Formula & Symmetry & Case & experiment & Theory & Remark & Result \\
\hline
SnPtSe2S2 & - & nanosheet & - & rev-vdW-DF2 & - & energy of mixing from SnPtS4 and SnPtSe4 as such sheets 16.70 meV/atom \\
PbSnSTe & R3m, rhombohedral & (11-20) slab, film thickness 4.3 Å & - & PBEsol & - & mean distance to the nearest neighbour 2.716 Å; distance between the film's outermost nuclei 2.171 Å; shortest distance between two atoms 2.603 Å \\
AgCoNiAl3 & P3m1, trigonal & (11-20) slab, film thickness 8.4 Å & - & PET-OMat-S (machine-learned potential) & - & surface energy 1.2 J/m² \\
NbWIr2O8 & Cmmm & neutral Ir vacancy, 24-atom cell, from the pure elements & - & r²SCAN & doubtful: it includes the strain energy of another functional's geometry & formation energy 0.0 eV \\
ZrN & P63/mmc, hexagonal & (10-10) slab, film thickness 11.0 Å & - & WC & doubtful & density of states within about 0.2 eV of the Fermi level 0.351 states/eV per atom \\
NbPS & Immm, orthorhombic & neutral point defect V_Nb, 30-atom supercell & - & PBE & - & density of states within about 0.4 eV of the Fermi level 0.302 states/eV per atom \\
CaBe2Ge2 & P4/nmm & (100) surface, 12.1 Å film & - & r2SCAN+D3(BJ) & - & work function 3.9 eV \\
MgCdSnGeO6 & R3 & - & - & WC & - & electron effective mass 0.23 electron masses \\
Na8TiSn3O12 & C2, monoclinic & - & - & PW91 & doubtful: it includes the strain energy of another functional's geometry & formation energy -2.0 eV per atom \\
HfC & I4/mmm & neutral O interstitial, under -0.8% of biaxial strain in the (001) plane, 32-atom cell & - & PBE & - & largest shift of a host atom 0.199 Å \\
ordered Al0.5In0.5N & R3m, rhombohedral & - & - & PBEsol & - & electron effective mass 0.13 electron masses \\
Li4Ag4SO3 & Imm2, orthorhombic & - & - & revPBE+D3(BJ) & doubtful: it includes the strain energy of another functional's geometry & energy of mixing from LiAgO and LiAgS in the I4/mmm structure 40.27 meV/atom \\
AuI & P42/ncm, tetragonal & nanosheet, thickness of 2 layers & - & rVV10 & - & hole mass (harmonic mean over directions) 0.363 m_e \\
ordered KAl0.5In0.5Te2 & I-42m, tetragonal & - & - & PET-OMAD-S (machine-learned potential) & - & bulk modulus 19 GPa \\
ε-ZrH2 & I4/mmm, tetragonal & neutral point defect V_Zr, 24-atom supercell & - & r²SCAN & doubtful: the cell, or its vacuum, may be too small for this result & mean outward shift of the defect site's first shell of neighbours 0.055 Å; largest shift of a host atom 0.057 Å \\
C15 NbCr2 & Fd-3m, cubic & - & a = 6.99 Å & PBE & - & lattice constant a 6.943 Å \\